DFT results

CsMgBiBr6 in P312
functional: AM05
remark: doubtful: it relaxed to a cell whose proportions differ from the given one's by over 8%
atomic volume: 38 A^3/atom

Zr5Co in P4/mmm, +3% shear, axes [100] and [001]
functional: PET-OMat-S (machine-learned potential)
remark: without LO-TO splitting
highest optical phonon frequency at Γ: 189 cm^-1

Sn4CdTe5 in I4/m
functional: PET-OMat-S (machine-learned potential)
remark: without LO-TO splitting
highest optical phonon frequency at Γ: 101 cm^-1

CaMgC3 in Pmn21
functional: r²SCAN
density ρ: 2.287 g/cm^3
average nearest-neighbor distance ⟨d_NN⟩: 1.708 Å
a: 3.943 Å
b: 5.733 Å
lattice constant c: 6.453 Å
mean bond length at the Mg site for 5-fold coordination: 2.416 Å

Sc2IrCu in Fm-3m, +2.4% (110) biaxial strain, out-of-plane dimension fixed
functional: MACE-MPA-0 (machine-learned potential)
remark: without LO-TO splitting
highest optical phonon frequency at Γ: 199 cm^-1

WMoIrPt in Pmmm
functional: r²SCAN
E_form: -0.3 eV/atom

C2HgN2 in I-42d, under 1 GPa
functional: PET-OMAD-S+D3(BJ) (machine-learned potential)
remark: without LO-TO splitting
highest optical phonon frequency at Γ: 2235 cm^-1
lab value: C2HgN2 (I-42d) at ambient pressure: highest zone-centre phonon 2194 cm⁻¹ (infrared spectroscopy)

Cd3Zn4S7 in R3m
functional: PBEsol
E_form: -0.7 eV/atom

h-BN in P63/mmc, +3% shear strain between [0001] and [1-100]
functional: GFN1-xTB (tight binding)
strain energy E_s: 0.008 meV/atom
tangential stress: 0.010 GPa

RhSn in P63/mmc
functional: r²SCAN
remark: without LO-TO splitting
highest optical phonon frequency at Γ: 206 cm^-1

Ti2InN MAX phase
functional: HSE06
remark: doubtful: it includes the strain energy of another functional's geometry
E_form: -1.2 eV/atom

YTi3 in Cmcm
functional: r²SCAN
room-temperature resistivity: 91 micro-ohm cm